Computed values

When cadmium at the indium position in monoclinic Tl3In2I5 (space group C2/m, monoclinic) (1/6 substitution) is calculated with r2SCANh (remark: doubtful), the computed widest band gap in the vicinity of the Fermi level is 0.976 eV. We ran hybrid DFT (HSE06) on the (001) facet of monoclinic SrCuInSe3 (space group P2_1/m, monoclinic) (17.0 Å slab) and found that its IP is 5.50 eV. When a neutral fluorine interstitial in trigonal CoPbO6At (space group P312, trigonal) (27-atom host supercell, chemical potentials taken from the elemental phases) is calculated with r2SCAN+rVV10, the formation enthalpy is -0.72 eV. We ran DFT (LDA) on a neutral N vacancy in HfMoN (space group P3m1) (27-atom cell) and found that its DOS within ~0.4 eV of E_F is 0.437 states/eV per atom. When the (110) facet of tetragonal NbAu (space group P4/mmm, tetragonal) (8.0 Å slab) is calculated with DFT-PBEsol, the γ_surf is 2.06 J/m². We ran GW (G₀W₀@r2SCAN) on Pb3Te2Br2 (space group P-1) and found that its computed E_g is 1.71 eV. We ran DFT (r2SCAN) on hafnium at the barium position in rock-salt baria (1/16 substitution) and found that its computed widest band gap in the vicinity of the Fermi level is 2.301 eV and its computed gap between the highest occupied and lowest unoccupied levels is 0.000 eV. Measurements on undoped BaO (Fm-3m) find a band gap of 3.9 eV. We ran SOGGA11 on tantalum at the titanium position in monoclinic TiPt7 (space group C2/m, monoclinic) (1/4 substitution) and found that its DOS within ~0.4 eV of E_F is 0.816 states/eV per atom. When calcium at the magnesium position in rhombohedral Mg2ScNi9 (space group R-3m, rhombohedral) (1/6 substitution) is calculated with DFT (r2SCAN), the DOS within ~0.4 eV of E_F is 0.860 states/eV per atom, the spin polarisation near the Fermi level is -42.54 %, the net μ_spin per cell is 9.541 μ_B and the maximum local spin moment is 0.459 μ_B. We ran DFT (r2SCAN) on a neutral Si-on-Ge antisite (site 3 of 7) in Ge7SiC4 (space group P3m1) (36-atom cell) and found that its mean outward NN displacement Δr around the defect is -0.098 Å and its maximum host-atom displacement is 0.099 Å. We ran SevenNet-0 (machine-learned potential) on orthorhombic ZnPb3S3Se (space group Amm2, orthorhombic) and found that its volume is 25.8 A^3/atom. We ran DFT (LDA) on rhombohedral Pb3SnO6 (space group R-3, rhombohedral) and found that its average electron effective mass is 1.70 m_e. When lead at the palladium position in cubic palladium diselenide (space group Pa-3, cubic) (1/8 substitution) is calculated with MS2 (remark: doubtful: it includes the strain energy of another functional's geometry), the substitution energy is 0.57 eV. We ran DFT (r2SCAN) on TiAgF6 (space group P-1) and found that its a-axis lattice constant is 5.068 Å, its unit-cell parameter b is 5.205 Å and its unit cell dimension c is 5.504 Å. Experimentally, TiAgF6 (P-1) has a = 5.16, b = 5.161, c = 5.675 Å (powder, on the paper's own axes). We ran HISS on monoclinic MgZn5S5Se (space group Pm, monoclinic) and found that its computed widest band gap in the vicinity of the Fermi level is 3.517 eV and its computed gap between the highest occupied and lowest unoccupied levels is 3.517 eV. When silicon at the chromium position (6-fold site) in C14 Laves phase TiCr2 (1/24 substitution) is calculated with HSE12s, the DOS within ~0.4 eV of E_F is 0.513 states/eV per atom. We ran HISS on In7NP6 (space group Cm) and found that its computed widest band gap in the vicinity of the Fermi level is 0.804 eV and its computed gap between the highest occupied and lowest unoccupied levels is 0.804 eV. When monoclinic BiSb11Te12 (space group Pm, monoclinic) (closely spaced dopants) is calculated with HSE06+D3(BJ) (remark: doubtful: it includes the strain energy of another functional's geometry), the pair interaction energy (negative = attractive) is -0.004 eV. We ran SOGGA on a neutral C vacancy (site 2 of 4) in W3MoC2 (space group P2/m) (36-atom cell) and found that its DOS within ~0.4 eV of E_F is 0.501 states/eV per atom. When the (110) facet of orthorhombic SnGe3 (space group Pmm2, orthorhombic) (H-terminated 3.5 Å slab) is calculated with DFT (r2SCAN), the EA is 3.06 eV. When the (001) surface of CaTiF6 (space group Fm-3m) (12.3 Å film) is calculated with hybrid DFT (HSE06), the computed lowest direct bandgap is 6.767 eV. When rhombohedral Pb5S3Te2 (space group R-3m, rhombohedral) is calculated with DFT (r2SCAN), the hole effective mass (harmonic mean over directions) is 0.170 m_e. We ran DFT (r2SCAN) on Cu substituting for Ti (12-fold site) in Ti5Te4 (space group I4/m) (1 in 15) and found that its substitution energy is 0.98 eV. When a thin (10-10)-oriented layer of CoAuSn4 (~8 Å thick ({211} of the parent cubic lattice), outermost Sn replaced by In) is calculated with DFT (r2SCAN) (remark: doubtful: a label or description may not fit the structure that was computed), the electron work function is 4.32 eV. When a (11-20) film of MnFe2Co (about 7 Å thick, with Re for the outermost Mn) is calculated with MS-B86bl (remark: doubtful), the magnetic moment per atom is 1.12 Bohr magnetons per atom. When tetragonal Y4InSeS2 (space group I-4m2, tetragonal) is calculated with DFT (r2SCAN), the crystal density is 5.272 g/cc, the average nearest-neighbour interatomic distance is 2.827 Å, the a-axis lattice constant is 5.792 Å, the unit cell dimension c is 11.52 Å, the mean interatomic distance between selenium and its 6 nearest neighbouring atoms is 2.912 Å and the mean interatomic distance between sulfur and its 6 nearest neighbouring atoms is 2.866 Å. We ran SCAN+rVV10 on HfZrS (space group Imm2) (remark: doubtful: it includes the strain energy of another functional's geometry) and found that its heat of formation is -1.22 eV/atom. When monoclinic YNi11Si (space group C2/m, monoclinic) is calculated with DFT (r2SCAN), the a-axis lattice constant is 4.621 Å, the unit-cell parameter b is 11.50 Å and the unit cell dimension c is 6.157 Å. We ran DFT (r2SCAN) on a neutral vacant germanium site (site 4 of 7) in triclinic SnGe7SeTe7 (space group P1, triclinic) (32-atom host supercell, chemical potentials taken from the elemental phases) (remark: doubtful: it includes the strain energy of another functional's geometry) and found that its formation enthalpy is -0.13 eV. When monoclinic MoWSb3 (space group Cm, monoclinic) is calculated with PET-MAD-S 1.6 (machine-learned potential), the heat of formation is 0.17 eV/atom. When neutral silicon on the tin site (next to 3 Ge and 1 Si) in trigonal SnGeSi4 (space group P3m1, trigonal) (periodic cell with 36 atoms) is calculated with BEEF-vdW, the DOS within ~0.4 eV of E_F is 0.048 states/eV per atom. When trigonal Al7InP8 (space group P-3m1, trigonal) is calculated with hybrid DFT (HSE06), the DOS within ~0.4 eV of E_F is 0.141 states/eV per atom.